Simulation summary

Compound & Symmetry & System & Theory & Result & observed \\
\hline
AuAsTe (010) surface & Cm & 8.0 Å thick film & PBEsol & surface formation energy 0.78 J/m² & - \\
rhombohedral Al$_{4}$C$_{3}$ & R$\bar{3}$m & Ir$_\text{Al}$ (4-fold site), 1/36 substitution & DD-RSH-CAM & calculated maximum gap around the Fermi energy 1.686 eV; calculated energy separation between the highest filled and lowest empty states 1.686 eV & undoped Al4C3 (R-3m): band gap = 2.3 eV (single crystal, optical absorption) \\